Computed values

DFT-LDA run on SrAu2Se4 (I41/a) finished: energy of formation = -0.62 eV/atom
HSE run on Sc5AlN6 (R32) finished: calculated band gap = 1.74 eV
MACE-MPA-0 (machine-learned potential) run on rock-salt InN (Fm-3m) finished: shear modulus (Hill average) = 94.09 GPa, Young's modulus (Hill average) = 238.5 GPa, elastic constant C11 = 275.2 GPa, elastic constant C12 = 118.7 GPa, elastic constant C44 = 106.4 GPa, Poisson's ratio (Hill average) = 0.267
DFT-LDA run on ZrCl4 (P2/c), at 6 GPa finished: volume = 20.8 Å³/atom; vs experiment: ZrCl4 (P2/c) at ambient pressure: volume 27.82 Å³/atom (diffraction)
r²SCAN run on ZnAl2PbO6 (P-6m2) finished: volume = 11.5 Å³/atom
PBE+D4 run on gallium telluride, 2D sheet, +6% biaxial strain in its plane finished: electron affinity = 4.47 eV
GGA-PBE run on RuAg (R-3m) finished: mean Fermi velocity = 3.986 10⁵ m/s, spin polarisation near the Fermi level = 13.43 %, largest spin moment on one atom = 0.814 μB
GGA-PBEsol run on Cu3Au3Sn2 (R-3m) finished: density of states within about 0.2 eV of the Fermi level = 0.257 states/eV per atom
GGA-PBEsol run on InGa2AlS6 (Cm) finished: calculated smallest direct gap = 1.199 eV
PET-OMat-S (machine-learned potential) run on Li3CoF6 (R-3) (remark: without LO-TO splitting) finished: top optical phonon = 548 cm-1
MACE-MPA-0 (machine-learned potential) run on WMoPt3Al7 (P312) finished: energy of formation = -0.44 eV/atom
GGA-PBEsol run on rhombohedral BTO (remark: without LO-TO splitting) finished: top optical phonon = 519 cm-1; vs experiment: highest zone-centre phonon 522 cm⁻¹ (single crystal, Raman scattering)
GGA-PBEsol run on Co2Ni2SiGe3 (Pm), -2% uniaxial strain along [010] finished: volume = 12.5 Å³/atom
GGA-PBEsol run on HfTi4N5 (Immm), at 16 GPa finished: density of states within about 0.2 eV of the Fermi level = 0.380 states/eV per atom
GGA-PBE run on Ga2AlSb3 (Imm2) finished: volume = 30.3 Å³/atom
PET-OMat-S (machine-learned potential) run on Hf4Tl3 (P6/mmm) finished: lowest optical phonon at the zone centre (negative if imaginary) = 39.56 cm⁻¹